Relaxed structures from a DFT study of interstitial W in GeAsSe (Pnna)

They can include metastable forms and reference structures, such as a clean host or a free molecule. Learned potentials proposed many of the starting structures, and made any amorphous part.

A periodic cell (As16Ge16Se16W, charge +5, net moment 1 μB), relaxed in DD-RSH-CAM with forces of up to 0.12 eV/Å left:
49
Lattice="10.1717 0 0 0 10.1885 0 0 0 11.9088" pbc="T T T"
W 3.832 10.181 0.315
Se 7.211 1.567 1.341
Se 0.415 8.561 1.301
Se 5.402 8.625 1.348
Se 2.224 1.493 1.364
As 8.066 5.888 1.496
As 4.697 4.184 1.596
As 9.795 4.17 1.554
As 2.959 5.897 1.564
Ge 6.38 0.059 2.926
Ge 9.162 7.563 2.928
Ge 1.219 10.056 2.914
Ge 8.636 2.544 2.981
Ge 6.402 5.07 3.141
Ge 3.909 7.52 3.136
Ge 3.712 2.587 3.167
Ge 1.257 5.057 3.163
As 9.719 0.862 4.417
As 8.055 9.221 4.392
As 4.685 0.822 4.539
As 2.904 9.269 4.516
Se 2.059 3.374 4.618
Se 0.382 6.67 4.625
Se 5.584 6.759 4.583
Se 7.257 3.493 4.651
Se 8.06 6.683 7.25
Se 4.584 3.42 7.296
Se 9.763 3.51 7.304
Se 2.981 6.805 7.276
As 7.349 0.864 7.439
As 5.568 9.314 7.404
As 0.311 9.458 7.441
As 2.113 0.989 7.484
Ge 6.431 2.823 8.55
Ge 1.141 7.452 8.514
Ge 3.781 5.126 8.757
Ge 8.88 5.108 8.79
Ge 3.84 0.007 8.91
Ge 6.653 7.669 8.88
Ge 0.988 2.593 8.992
Ge 8.899 0.047 9.186
As 5.448 6.056 10.283
As 2.11 4.303 10.362
As 7.129 4.289 10.387
As 0.395 6.043 10.367
Se 8.001 8.593 10.591
Se 4.878 1.382 10.682
Se 9.771 1.649 10.661
Se 2.853 8.774 10.658

A periodic cell (As16Ge16Se16W, charge +4, net moment 2 μB), relaxed in DD-RSH-CAM:
49
Lattice="10.1717 0 0 0 10.1885 0 0 0 11.9088" pbc="T T T"
W 3.847 0.017 0.231
Se 7.145 1.539 1.322
Se 0.474 8.571 1.301
Se 2.269 1.496 1.403
Se 5.35 8.625 1.38
As 9.778 4.155 1.527
As 8.075 5.904 1.503
As 4.707 4.185 1.607
As 2.945 5.875 1.578
Ge 6.372 0.021 2.932
Ge 8.591 2.541 2.939
Ge 9.195 7.575 2.916
Ge 1.235 10.082 2.922
Ge 6.398 5.102 3.143
Ge 3.883 7.526 3.131
Ge 3.721 2.577 3.166
Ge 1.234 5.026 3.157
As 9.702 0.884 4.386
As 8.073 9.215 4.388
As 2.895 9.269 4.539
As 4.691 0.811 4.551
Se 2.061 3.369 4.621
Se 7.248 3.501 4.633
Se 0.381 6.653 4.624
Se 5.547 6.76 4.599
Se 4.631 3.451 7.325
Se 9.783 3.531 7.293
Se 8.034 6.698 7.27
Se 2.968 6.794 7.33
As 2.031 0.947 7.41
As 5.625 9.328 7.367
As 7.354 0.91 7.47
As 0.298 9.364 7.477
Ge 6.338 2.72 8.741
Ge 3.833 0.024 8.775
Ge 3.798 5.123 8.793
Ge 8.895 5.122 8.778
Ge 1.296 7.564 8.763
Ge 6.626 7.672 8.904
Ge 1.011 2.589 8.962
Ge 8.901 0.042 9.182
As 5.478 6.027 10.328
As 2.115 4.28 10.382
As 7.191 4.288 10.412
As 0.383 6.009 10.405
Se 4.537 1.619 10.465
Se 3.14 8.615 10.462
Se 9.812 1.633 10.642
Se 7.957 8.635 10.61

A periodic cell (As16Ge16Se16W, charge +3, net moment 1 μB), relaxed in DD-RSH-CAM with forces of up to 0.14 eV/Å left:
49
Lattice="10.1717 0 0 0 10.1885 0 0 0 11.9088" pbc="T T T"
W 0.849 5.562 0.815
Se 7.237 1.577 1.246
As 8.371 5.91 1.215
Se 0.452 8.237 1.245
Se 5.386 8.723 1.178
As 0.222 3.296 1.253
Se 2.076 1.532 1.393
As 4.827 3.975 1.395
As 3.249 5.849 1.362
Ge 6.289 0.028 2.746
Ge 6.687 4.919 2.787
Ge 1.368 9.851 2.836
Ge 8.817 2.231 2.867
Ge 8.99 7.543 2.904
Ge 4.232 7.565 2.867
Ge 3.579 2.585 3.026
Ge 1.173 5.301 3.301
As 9.802 0.575 4.341
Se 5.772 6.506 4.317
As 7.897 9.197 4.33
As 4.665 0.867 4.42
Se 7.684 3.556 4.444
As 3.086 9.135 4.425
Se 2.262 3.732 4.638
Se 0.196 6.806 4.755
Se 2.786 6.685 7.305
Se 7.807 6.654 7.278
Se 4.586 3.572 7.433
Se 9.786 3.569 7.403
As 0.397 9.504 7.497
As 7.156 1.013 7.575
As 2.135 1.067 7.617
As 5.455 9.415 7.554
Ge 8.665 5.102 8.78
Ge 3.797 5.248 8.863
Ge 1.484 7.841 8.906
Ge 6.537 7.728 8.968
Ge 8.84 0.069 9.112
Ge 0.942 2.606 9.119
Ge 6.023 2.615 9.074
Ge 3.79 0.084 9.163
As 0.242 6.155 10.204
As 1.953 4.461 10.421
As 7.093 4.325 10.496
As 5.416 6.124 10.464
Se 2.909 8.627 10.601
Se 8.071 8.579 10.562
Se 4.621 1.642 10.71
Se 9.676 1.637 10.714

A periodic cell (As16Ge16Se16W, charge +2), relaxed in DD-RSH-CAM:
49
Lattice="10.1717 0 0 0 10.1885 0 0 0 11.9088" pbc="T T T"
W 0.794 5.584 0.874
Se 7.259 1.55 1.23
As 0.182 3.328 1.171
Se 5.382 8.736 1.217
As 8.367 5.963 1.272
Se 0.438 8.228 1.315
As 4.769 3.991 1.441
As 3.225 5.878 1.369
Se 2.102 1.492 1.456
Ge 6.289 0.056 2.768
Ge 8.847 2.261 2.823
Ge 6.662 4.923 2.788
Ge 4.22 7.564 2.894
Ge 1.389 9.85 2.88
Ge 8.957 7.577 2.981
Ge 3.547 2.583 3.064
Ge 1.124 5.316 3.327
As 9.815 0.634 4.346
Se 5.77 6.506 4.339
Se 7.665 3.531 4.423
As 7.902 9.269 4.372
As 4.669 0.879 4.452
As 3.101 9.138 4.474
Se 2.21 3.737 4.666
Se 0.188 6.827 4.807
Se 2.818 6.712 7.274
Se 7.823 6.662 7.284
Se 4.65 3.575 7.368
Se 9.747 3.562 7.36
As 0.4 9.47 7.471
As 2.131 1.036 7.563
As 7.16 0.985 7.553
As 5.458 9.387 7.558
Ge 8.69 5.103 8.779
Ge 3.794 5.219 8.808
Ge 1.489 7.814 8.893
Ge 0.958 2.612 9.044
Ge 6.04 2.608 9.041
Ge 6.543 7.715 8.983
Ge 8.85 0.05 9.087
Ge 3.779 0.084 9.137
As 0.301 6.096 10.205
As 2.021 4.393 10.392
As 5.402 6.095 10.436
As 7.101 4.317 10.477
Se 2.896 8.639 10.587
Se 8.088 8.573 10.558
Se 9.713 1.617 10.653
Se 4.61 1.657 10.667

A periodic cell (As16Ge16Se16W, charge +1, net moment 1 μB), relaxed in DD-RSH-CAM with forces of up to 0.14 eV/Å left:
49
Lattice="10.1717 0 0 0 10.1885 0 0 0 11.9088" pbc="T T T"
W 0.787 5.587 0.827
As 0.14 3.309 1.091
Se 5.364 8.779 1.24
Se 7.296 1.581 1.292
As 3.251 5.918 1.343
As 8.351 5.987 1.257
Se 0.433 8.274 1.307
Se 2.128 1.513 1.472
As 4.765 4.023 1.472
Ge 6.31 0.071 2.792
Ge 6.675 4.936 2.801
Ge 8.888 2.351 2.877
Ge 4.201 7.575 2.899
Ge 1.383 9.884 2.882
Ge 8.981 7.578 2.968
Ge 3.575 2.58 3.08
Ge 1.156 5.301 3.279
Se 5.767 6.533 4.337
As 9.808 0.644 4.362
As 7.915 9.26 4.38
As 4.685 0.879 4.476
Se 7.584 3.53 4.478
As 3.094 9.156 4.473
Se 2.223 3.733 4.657
Se 0.202 6.803 4.786
Se 7.809 6.622 7.244
Se 2.83 6.695 7.295
Se 9.756 3.539 7.369
Se 4.615 3.562 7.404
As 0.432 9.462 7.431
As 7.14 0.97 7.521
As 5.439 9.368 7.542
As 2.144 1.044 7.579
Ge 8.696 5.098 8.769
Ge 3.778 5.21 8.854
Ge 6.539 7.685 8.943
Ge 1.476 7.804 8.894
Ge 8.857 0.035 9.023
Ge 6.043 2.588 9.044
Ge 3.782 0.062 9.146
Ge 0.946 2.594 9.075
As 0.269 6.104 10.211
As 1.984 4.402 10.421
As 5.419 6.095 10.444
As 7.107 4.304 10.47
Se 8.097 8.554 10.5
Se 9.687 1.559 10.641
Se 2.893 8.618 10.595
Se 4.636 1.62 10.681

A periodic cell (As16Ge16Se16W, net moment 2 μB), relaxed in DD-RSH-CAM with forces of up to 0.18 eV/Å left:
49
Lattice="10.1717 0 0 0 10.1885 0 0 0 11.9088" pbc="T T T"
Se 7.331 1.778 0.899
As 4.832 4.201 1.215
Se 0.393 8.536 1.243
W 4.845 1.573 1.417
As 2.994 5.845 1.409
As 8.18 5.829 1.382
Se 5.191 9.04 1.371
Se 2.212 1.555 1.478
As 9.913 4.104 1.5
Ge 8.621 2.461 2.776
Ge 9.087 7.587 2.834
Ge 1.261 10.039 2.83
Ge 6.407 5.002 2.887
Ge 3.959 7.601 2.871
Ge 1.359 5.051 3.081
Ge 5.988 0.208 3.245
Ge 3.711 2.191 3.523
As 9.704 0.852 4.279
As 7.963 9.277 4.308
Se 7.227 3.416 4.442
Se 5.565 6.663 4.35
Se 0.272 6.589 4.534
As 2.632 8.881 4.503
Se 2.32 3.648 4.732
As 4.324 0.385 5.097
Se 9.771 3.518 7.223
Se 3.026 6.702 7.273
Se 7.947 6.761 7.271
Se 4.785 3.513 7.374
As 2.144 0.929 7.495
As 0.411 9.356 7.478
As 7.243 0.918 7.606
As 5.534 9.329 7.588
Ge 8.875 5.133 8.689
Ge 3.87 5.138 8.824
Ge 1.031 2.612 8.888
Ge 1.534 7.659 8.852
Ge 6.618 7.67 9.042
Ge 3.787 0.02 9.1
Ge 8.947 0 9.144
Ge 6.19 2.598 9.052
As 2.094 4.295 10.323
As 0.38 6.03 10.26
As 7.294 4.305 10.415
As 5.515 5.989 10.463
Se 9.846 1.65 10.562
Se 4.523 1.747 10.616
Se 2.897 8.608 10.557
Se 8.115 8.593 10.652

A periodic cell (As16Ge16Se16W, charge -1, net moment 1 μB), relaxed in DD-RSH-CAM with forces of up to 0.15 eV/Å left:
49
Lattice="10.1717 0 0 0 10.1885 0 0 0 11.9088" pbc="T T T"
Se 1.742 1.47 0.38
As 9.955 4.481 1.29
Se 5.484 8.691 1.323
As 3.221 5.895 1.454
Se 7.461 1.531 1.607
As 4.854 4.07 1.649
As 8.037 5.956 1.588
Se 0.231 8.84 1.56
W 1.142 2.537 2.259
Ge 4.091 7.646 2.924
Ge 3.536 2.511 2.999
Ge 1.454 5.202 2.981
Ge 6.365 10.15 2.95
Ge 9.097 7.602 3.052
Ge 1.044 0.156 3.24
Ge 6.476 5.002 3.218
Ge 8.971 2.242 3.318
As 4.619 0.852 4.451
As 2.933 9.222 4.455
Se 0.438 6.62 4.59
Se 5.397 6.591 4.612
As 7.755 8.96 4.593
Se 2.133 3.588 4.664
Se 7.524 3.572 4.738
As 9.451 0.466 4.953
Se 9.906 3.684 7.208
Se 4.684 3.53 7.257
Se 2.917 6.746 7.305
Se 8.013 6.73 7.278
As 7.1 0.867 7.395
As 0.453 9.329 7.474
As 5.389 9.288 7.5
As 2.14 0.934 7.551
Ge 3.788 5.117 8.752
Ge 8.926 5.149 8.764
Ge 8.821 0.014 8.925
Ge 0.988 2.628 8.908
Ge 6.118 2.557 8.887
Ge 6.567 7.664 8.914
Ge 1.503 7.685 8.988
Ge 3.794 0.02 9.151
As 7.212 4.244 10.304
As 5.48 5.988 10.326
Se 9.48 1.757 10.355
As 2.126 4.253 10.376
As 0.407 5.998 10.401
Se 7.995 8.67 10.515
Se 4.735 1.64 10.582
Se 2.969 8.589 10.639

A periodic cell (As16Ge16Se16W, charge -2), relaxed in DD-RSH-CAM with forces of up to 0.13 eV/Å left:
49
Lattice="10.1717 0 0 0 10.1885 0 0 0 11.9088" pbc="T T T"
Se 1.798 1.54 0.38
As 9.706 4.309 1.126
Se 5.45 8.709 1.339
As 3.22 5.902 1.401
As 8.033 6.011 1.54
Se 0.216 8.935 1.559
Se 7.434 1.529 1.667
As 4.845 4.069 1.652
W 1.091 2.577 2.258
Ge 1.471 5.009 2.832
Ge 4.032 7.649 2.909
Ge 3.484 2.565 3.039
Ge 9.138 7.604 3.017
Ge 6.356 10.125 2.994
Ge 6.479 5.053 3.17
Ge 1.032 0.22 3.272
Ge 8.953 2.293 3.353
As 4.587 0.855 4.448
Se 0.493 6.497 4.436
As 2.903 9.228 4.458
Se 5.372 6.614 4.58
As 7.788 8.918 4.605
Se 7.501 3.645 4.741
Se 2.173 3.579 4.777
As 9.435 0.476 4.986
Se 4.678 3.545 7.25
Se 9.95 3.74 7.255
Se 8.094 6.717 7.337
Se 2.9 6.758 7.337
As 7.098 0.867 7.369
As 0.466 9.332 7.441
As 2.157 0.937 7.524
As 5.407 9.269 7.491
Ge 3.793 5.127 8.763
Ge 8.835 0.023 8.89
Ge 1.023 2.615 8.917
Ge 6.126 2.566 8.86
Ge 8.968 5.143 8.873
Ge 6.596 7.66 8.92
Ge 1.455 7.678 9.032
Ge 3.797 0.008 9.131
Se 9.496 1.745 10.344
As 7.204 4.217 10.339
As 5.499 5.988 10.333
As 2.186 4.205 10.412
Se 4.751 1.636 10.55
As 0.463 5.942 10.544
Se 8.013 8.699 10.51
Se 2.975 8.607 10.646

A periodic cell (As16Ge16Se16W, charge -3, net moment 1 μB), relaxed in DD-RSH-CAM:
49
Lattice="10.1717 0 0 0 10.1885 0 0 0 11.9088" pbc="T T T"
Se 1.765 1.73 0.328
As 9.636 4.137 0.927
Se 5.43 8.786 1.331
As 3.197 5.963 1.453
As 8.122 6.023 1.452
Se 0.294 8.988 1.545
As 4.839 4.136 1.634
Se 7.442 1.572 1.671
W 1.084 2.69 2.317
Ge 1.514 5.042 2.947
Ge 4.055 7.711 2.921
Ge 3.512 2.587 3.012
Ge 9.178 7.637 2.955
Ge 6.375 10.159 2.999
Ge 6.543 5.107 3.089
Ge 1.081 0.296 3.265
Ge 8.948 2.359 3.361
As 4.627 0.899 4.463
Se 0.485 6.566 4.462
Se 5.459 6.66 4.529
As 2.936 9.28 4.479
As 7.837 8.94 4.574
Se 7.469 3.703 4.724
Se 2.256 3.626 4.804
As 9.459 0.519 4.966
Se 4.674 3.538 7.248
As 7.059 0.833 7.349
Se 9.928 3.727 7.318
Se 2.908 6.794 7.311
Se 8.118 6.642 7.421
As 0.464 9.296 7.407
As 2.139 0.905 7.495
As 5.391 9.21 7.491
Ge 3.747 5.133 8.739
Ge 8.829 10.18 8.841
Ge 6.094 2.527 8.855
Ge 1.028 2.553 8.929
Ge 6.587 7.623 8.943
Ge 8.95 5.067 9.007
Ge 1.338 7.569 9.03
Ge 3.749 10.137 9.106
Se 9.501 1.677 10.344
As 5.452 5.961 10.33
As 2.232 4.089 10.434
As 7.123 4.158 10.393
Se 4.739 1.556 10.532
Se 8.019 8.69 10.498
Se 2.871 8.599 10.62
As 0.436 5.735 10.754

A periodic cell (As16Ge16Se16W, charge -4), relaxed in DD-RSH-CAM with forces of up to 0.12 eV/Å left:
49
Lattice="10.1717 0 0 0 10.1885 0 0 0 11.9088" pbc="T T T"
Se 2.306 1.463 1.118
Se 0.209 8.661 1.114
Se 5.229 8.875 1.079
Se 7.279 1.778 1.174
As 8.02 5.931 1.413
As 4.584 4.245 1.507
As 9.838 4.312 1.469
As 2.991 6.071 1.517
Ge 6.227 0.254 2.686
Ge 1.35 10.052 2.708
Ge 8.741 2.581 2.828
Ge 9.002 7.742 2.774
Ge 4.064 7.767 2.92
Ge 3.541 2.533 2.962
Ge 6.34 5.061 3.02
W 3.8 0.052 3.13
Ge 1.28 5.264 3.067
As 9.787 0.857 4.213
As 7.933 9.439 4.202
Se 7.356 3.538 4.513
Se 2.009 3.567 4.49
Se 5.588 6.742 4.463
Se 0.253 6.854 4.476
As 3.021 9.181 5.35
As 4.667 0.759 5.36
As 2.079 0.618 6.917
As 5.691 9.286 7.228
Se 4.713 3.574 7.346
Se 2.981 6.546 7.341
Se 7.879 6.544 7.395
As 7.396 0.853 7.548
Se 9.953 3.435 7.454
As 0.243 9.225 7.518
Ge 3.796 10.146 8.671
Ge 8.919 5.014 8.831
Ge 1.477 7.602 8.845
Ge 6.164 2.501 8.885
Ge 3.805 5.039 8.981
Ge 1.271 2.367 9.1
Ge 6.502 7.64 9.062
Ge 8.944 10.165 9.26
Se 4.649 1.451 10.349
As 7.248 4.096 10.412
As 0.368 6.042 10.369
Se 2.948 8.671 10.354
As 2.044 4.292 10.526
As 5.552 5.85 10.524
Se 9.758 1.615 10.726
Se 8.077 8.498 10.689

A periodic cell (As16Ge16Se16W, charge +6), relaxed in DD-RSH-CAM:
49
Lattice="10.1717 0 0 0 10.1885 0 0 0 11.9088" pbc="T T T"
W 2.28 4.009 0.819
Se 7.142 1.627 1.17
Se 5.502 8.509 1.19
As 8.225 5.842 1.344
Se 2.292 1.529 1.355
Se 0.718 8.193 1.437
As 4.63 4.091 1.455
As 9.97 4.121 1.78
As 2.434 6.313 1.843
Ge 6.355 10.155 2.661
Ge 8.634 2.347 2.871
Ge 1.3 10.06 2.925
Ge 6.509 5.038 2.977
Ge 9.102 7.463 3.02
Ge 4.163 7.725 2.951
Ge 3.656 2.544 3.148
Ge 1.139 5.06 3.632
As 7.943 9.202 4.29
As 9.699 0.747 4.388
As 4.804 0.811 4.441
Se 7.269 3.433 4.492
Se 5.361 6.424 4.497
As 3.037 9.262 4.47
Se 2.321 3.473 4.864
Se 0.046 6.626 4.931
Se 7.715 6.502 7.096
Se 2.624 6.491 7.226
Se 4.657 3.437 7.397
As 0.539 9.556 7.393
As 7.289 1.032 7.544
Se 9.988 3.672 7.479
As 5.546 9.446 7.465
As 2.29 1.09 7.593
Ge 3.946 5.239 8.673
Ge 8.728 5.196 8.754
Ge 6.537 7.631 8.754
Ge 1.448 7.812 8.829
Ge 9.021 0.11 9.019
Ge 3.885 0.009 9.134
Ge 1.033 2.514 9.135
Ge 6.118 2.569 9.077
As 9.997 6.665 10.3
As 2.271 4.297 10.423
As 7.143 4.335 10.431
As 5.45 6.122 10.369
Se 8.269 8.405 10.376
Se 2.986 8.492 10.481
Se 4.808 1.473 10.712
Se 9.765 1.567 10.736

A periodic cell (As16Ge16Se16W, charge +4), relaxed in DD-RSH-CAM:
49
Lattice="10.1717 0 0 0 10.1885 0 0 0 11.9088" pbc="T T T"
W 1.345 4.389 0.235
Se 0.272 8.844 1.145
Se 2.17 1.999 1.22
Se 5.619 8.446 1.205
Se 7.157 1.592 1.381
As 3.101 5.61 1.393
As 4.991 4.068 1.57
As 7.989 6.106 1.582
As 9.544 4.227 1.784
Ge 1.105 0.279 2.621
Ge 3.913 7.685 2.675
Ge 6.362 10.058 2.789
Ge 9.236 7.778 2.883
Ge 3.719 2.575 3.01
Ge 8.449 2.491 3.129
Ge 1.254 4.991 3.183
Ge 6.356 5.236 3.227
As 2.761 9.352 4.087
As 4.629 0.743 4.327
As 9.723 0.915 4.449
As 8.051 9.274 4.421
Se 5.063 6.707 4.523
Se 0.557 6.803 4.46
Se 2.31 3.53 4.664
Se 7.289 3.712 4.756
Se 4.891 3.631 7.135
As 2.055 0.697 7.361
Se 9.909 3.657 7.382
Se 2.604 6.526 7.4
Se 8.1 6.69 7.418
As 5.547 9.355 7.535
As 7.264 0.945 7.614
As 0.298 9.171 7.62
Ge 4.014 5.165 8.642
Ge 1.05 2.349 8.819
Ge 6.137 2.688 8.9
Ge 8.864 5.088 8.952
Ge 6.649 7.71 8.996
Ge 3.736 10.166 9.004
Ge 8.883 0.023 9.225
Ge 1.486 7.672 9.164
As 2.68 3.636 10.132
As 5.453 6.071 10.378
Se 4.399 1.839 10.458
As 7.13 4.269 10.502
Se 9.925 1.619 10.647
As 0.408 5.934 10.568
Se 8.034 8.605 10.701
Se 3.024 8.65 10.655

A periodic cell (As16Ge16Se16W, charge +4, net moment 2 μB), relaxed in DD-RSH-CAM:
49
Lattice="10.1717 0 0 0 10.1885 0 0 0 11.9088" pbc="T T T"
W 1.247 4.147 0.083
Se 5.556 8.482 1.131
Se 2.185 1.851 1.239
Se 0.304 8.717 1.234
Se 7.179 1.63 1.284
As 4.785 4.142 1.556
As 2.833 5.621 1.603
As 8.021 6.055 1.614
As 9.682 4.317 1.978
Ge 3.897 7.72 2.65
Ge 1.089 0.204 2.675
Ge 6.332 10.111 2.686
Ge 3.646 2.592 3.046
Ge 9.185 7.734 2.975
Ge 8.456 2.517 3.056
Ge 6.295 5.217 3.178
Ge 1.291 5.111 3.482
As 2.778 9.34 4.132
As 4.636 0.754 4.294
As 9.671 0.928 4.429
As 7.966 9.325 4.369
Se 5.075 6.746 4.481
Se 7.167 3.622 4.68
Se 0.422 6.886 4.717
Se 2.254 3.432 4.787
Se 4.973 3.676 7.075
As 2.067 0.625 7.325
Se 9.884 3.605 7.292
Se 2.674 6.574 7.391
Se 8.088 6.718 7.403
As 5.609 9.358 7.547
As 7.326 0.952 7.601
As 0.266 9.164 7.675
Ge 4.1 5.189 8.611
Ge 1.137 2.381 8.714
Ge 6.184 2.706 8.841
Ge 8.861 5.058 8.858
Ge 6.703 7.735 9.041
Ge 3.76 10.14 8.98
Ge 1.522 7.663 9.167
Ge 8.907 0.088 9.285
As 2.797 3.624 10.013
Se 4.448 1.843 10.398
As 0.424 5.846 10.432
As 5.498 6.074 10.39
As 7.17 4.266 10.463
Se 10.06 1.757 10.637
Se 3.033 8.655 10.669
Se 8.062 8.671 10.759

A periodic cell (As16Ge16Se16W), relaxed in DD-RSH-CAM with forces of up to 0.19 eV/Å left:
49
Lattice="10.1717 0 0 0 10.1885 0 0 0 11.9088" pbc="T T T"
Se 6.272 8.342 0.547
W 4.463 9.631 0.671
Se 2.554 1.28 1.445
Se 7.108 1.986 1.442
Se 0.426 8.626 1.373
As 8.128 5.875 1.458
As 4.569 4.271 1.627
As 2.834 5.995 1.614
As 9.836 4.186 1.716
Ge 5.946 0.274 2.599
Ge 3.808 8.057 2.577
Ge 9.026 7.683 2.885
Ge 1.198 0.002 2.984
Ge 8.564 2.702 3.135
Ge 6.323 5.245 3.05
Ge 3.624 2.62 3.2
Ge 1.224 5.217 3.265
As 7.696 9.368 4.11
Se 5.445 7.125 4.168
As 9.531 0.862 4.401
As 2.852 9.275 4.546
As 4.613 0.912 4.622
Se 2.033 3.512 4.686
Se 7.188 3.811 4.723
Se 0.199 6.809 4.664
Se 7.824 6.47 7.172
Se 9.77 3.42 7.297
As 2.162 0.931 7.412
Se 2.982 6.664 7.378
As 0.486 9.308 7.425
As 5.555 9.264 7.444
As 7.232 0.883 7.546
Se 4.654 3.324 7.504
Ge 8.844 5.032 8.73
Ge 3.787 5.028 8.884
Ge 1.481 7.632 8.945
Ge 6.601 7.55 8.871
Ge 1.045 2.52 8.96
Ge 3.819 10.143 8.972
Ge 8.996 10.177 8.997
Ge 6.178 2.458 9.119
As 0.336 5.962 10.331
Se 8.335 8.35 10.324
As 2.057 4.209 10.435
As 5.497 5.94 10.393
As 7.236 4.217 10.465
Se 9.807 1.514 10.59
Se 3.095 8.575 10.636
Se 4.609 1.403 10.705

A periodic cell (As16Ge16Se16W, charge +6), relaxed in DD-RSH-CAM with forces of up to 0.16 eV/Å left:
49
Lattice="10.1717 0 0 0 10.1885 0 0 0 11.9088" pbc="T T T"
W 0.856 5.756 0.355
Se 5.544 8.594 1.069
Se 7.168 1.678 1.227
Se 0.464 8.271 1.172
Se 2.078 1.476 1.307
As 8.295 5.78 1.265
As 4.731 3.984 1.365
As 3.084 5.847 1.612
As 9.979 4.005 1.667
Ge 6.37 10.139 2.647
Ge 1.456 9.91 2.744
Ge 4.265 7.656 2.797
Ge 3.597 2.384 2.905
Ge 6.46 4.823 2.934
Ge 9.102 7.45 2.884
Ge 8.673 2.175 2.979
Ge 1.427 5.065 3.344
As 9.884 0.546 4.325
As 4.768 0.786 4.341
Se 5.689 6.535 4.329
As 7.992 9.148 4.254
As 3.121 9.134 4.369
Se 7.548 3.506 4.546
Se 0.286 6.607 4.646
Se 2.397 3.435 4.668
Se 7.762 6.631 7.165
Se 2.622 6.52 7.334
As 0.477 9.624 7.425
Se 4.565 3.555 7.465
Se 10.083 3.785 7.502
As 7.179 1.022 7.617
As 5.467 9.431 7.618
As 2.24 1.145 7.696
Ge 8.595 5.111 8.707
Ge 1.489 7.928 8.832
Ge 3.817 5.24 8.887
Ge 6.529 7.647 8.889
Ge 8.94 0.124 9.077
Ge 6.003 2.595 9.105
Ge 0.967 2.56 9.238
Ge 3.822 0.075 9.265
As 9.973 6.667 10.155
As 7.11 4.308 10.469
As 5.444 6.123 10.488
Se 8.255 8.445 10.517
As 1.996 4.455 10.575
Se 2.901 8.557 10.603
Se 9.613 1.642 10.759
Se 4.597 1.686 10.79

A periodic cell (As16Ge16Se16W, charge +4), relaxed in DD-RSH-CAM:
49
Lattice="10.1717 0 0 0 10.1885 0 0 0 11.9088" pbc="T T T"
W 4.626 1.736 1.157
As 4.771 4.157 1.319
As 2.901 5.776 1.266
Se 4.753 9.307 1.34
As 8.397 5.92 1.411
Se 0.714 8.613 1.384
Se 7.057 1.226 1.591
Se 2.243 1.939 1.612
As 9.785 3.925 1.647
Ge 6.457 5.272 2.764
Ge 3.56 7.679 2.767
Ge 1.328 0.144 2.9
Ge 9.539 7.468 2.985
Ge 8.43 2.472 3.092
Ge 1.518 4.706 3.073
Ge 6.365 9.523 3.17
Ge 4.546 2.434 3.683
Se 5.508 7.001 4.093
As 9.729 0.888 4.464
Se 6.759 3.587 4.496
As 8.368 9.025 4.522
Se 0.689 6.365 4.589
As 2.68 9.104 4.606
Se 2.804 3.628 4.778
As 4.772 0.214 4.971
Se 7.957 6.692 7.107
Se 2.846 6.626 7.167
Se 9.606 3.502 7.312
As 1.981 0.998 7.439
Se 4.649 3.447 7.387
As 5.533 9.694 7.411
As 7.362 1.197 7.456
As 0.329 9.34 7.457
Ge 6.465 7.657 8.643
Ge 3.684 5.116 8.745
Ge 8.818 5.215 8.731
Ge 1.494 7.665 8.812
Ge 3.654 0.097 8.967
Ge 0.878 2.594 8.976
Ge 6.226 2.753 8.981
Ge 8.867 0.049 9.068
As 5.346 6.14 10.231
As 1.978 4.318 10.347
As 0.319 6.116 10.296
As 7.133 4.487 10.424
Se 3.037 8.566 10.404
Se 7.585 8.782 10.395
Se 4.582 1.72 10.535
Se 9.733 1.553 10.646

A periodic cell (As16Ge16Se16W, charge +3, net moment 3 μB), relaxed in DD-RSH-CAM:
49
Lattice="10.1717 0 0 0 10.1885 0 0 0 11.9088" pbc="T T T"
W 5.056 10.187 0.004
Se 2.845 1.12 1.139
Se 0.523 8.405 1.201
As 9.721 4.174 1.361
Se 6.721 1.484 1.457
As 8.007 5.914 1.481
As 4.733 4.156 1.609
As 2.994 5.862 1.594
Se 5.599 8.32 1.678
Ge 1.488 9.971 2.647
Ge 8.701 2.475 2.798
Ge 9.231 7.538 2.873
Ge 3.76 2.399 3.011
Ge 1.223 4.925 3.041
Ge 6.416 5.036 3.173
Ge 3.948 7.407 3.242
Ge 6.375 10.045 3.166
As 9.959 0.863 4.131
Se 2.031 3.197 4.417
As 8.312 9.232 4.414
Se 7.357 3.342 4.524
As 2.849 9.174 4.529
As 4.614 0.738 4.633
Se 0.353 6.492 4.564
Se 5.53 6.546 4.763
Se 4.584 3.642 7.154
As 5.503 9.447 7.28
As 7.266 1.013 7.389
Se 9.767 3.694 7.357
Se 2.754 6.844 7.397
As 1.803 0.952 7.503
Se 8.088 6.988 7.503
As 0.158 9.32 7.791
Ge 3.742 0.139 8.747
Ge 6.166 2.78 8.674
Ge 3.7 5.151 8.745
Ge 8.894 5.259 8.88
Ge 6.359 7.789 8.905
Ge 0.888 2.645 9.047
Ge 1.413 7.709 9.128
Ge 8.628 0.217 9.271
Se 4.515 1.865 10.236
As 7.121 4.322 10.325
As 5.385 6.031 10.306
As 2.11 4.272 10.437
Se 3.402 8.698 10.457
As 0.393 6.009 10.564
Se 9.593 1.78 10.719
Se 7.271 9.069 10.778
